First-principles data

Crystal & Space group & Case & Method & Remark & Result & expt. \\
\hline
WAs2 & C2/m, No. 12 & +2.4% biaxial strain in the (010) plane & r2SCAN meta-GGA & - & d_max from As to its first coordination shell 2.997 Å; (010) out-of-plane strain -1.632 % & - \\
ScAl3Ir4 & Im-3m, No. 229 & - & GGA-PBEsol & - & volume 14.0 Å3/atom & - \\
hexagonal perovskite Ba5Ta4O15 & - & +2% biaxial strain in the (0001) plane & r2SCAN meta-GGA & - & volume 14.8 Å3/atom & unstrained Ba5Ta4O15 (P-3m1): volume = 14.23 Å³/atom (diffraction) \\
La2SSeH2 & P-3m1, No. 164 & - & vdW-DF3-opt2 & - & electron effective mass m* 0.38 m_0 & - \\
Cu3VS3Te & R3m, No. 160 & - & LDA+U & - & theoretical E_gap 1.04 eV & - \\
PbGe3 & Cmcm, No. 63 & - & BEEF-vdW & - & volume 29.3 Å3/atom & - \\
black P & - & - & HSEsol & doubtful & theoretical E_gap 0.28 eV & band gap = 0.3 eV (A17) \\
CsKGeCl6 & F-43m, No. 216 & - & HSE06 hybrid DFT & - & theoretical E_gap 3.47 eV & - \\
ScAgGa2 & P4/mmm & - & GGA-PBEsol & - & average DOS within approximately ±0.2 eV of the Fermi level 0.486 states/eV per atom; ⟨vF⟩ 6.554 10⁵ m/s; isotropic shear modulus μ (Hill approximation) 46.43 GPa; VRH-averaged elastic modulus E 119.6 GPa; elastic tensor component C11 140.9 GPa; elastic tensor component C12 66.29 GPa & - \\
InB4PSb3As & P1, No. 1 & - & r2SCAN meta-GGA & - & ΔHf 0.23 eV per atom & - \\
Au2Al2SeS3 & Pm, No. 6 & - & r2SCAN+rVV10+SOC & - & theoretical E_gap 1.48 eV & - \\
antiperovskite Mn4N & Pm-3m, No. 221 & +1.5% uniaxial strain along [001], other dimensions held & HSE06 hybrid DFT & - & average DOS within approximately ±0.2 eV of the Fermi level 0.539 states/eV per atom; near-EF spin polarization -83.36 %; max. atomic spin moment ms 4.209 Bohr magnetons; E_strain 1.230 meV/atom; σ_uniaxial (tensile > 0) 1.969 GPa & unstrained Mn4N (Pm-3m): ordered moment = 3.7 μB (for Mn, 300 K, corner Mn site, neutron diffraction) \\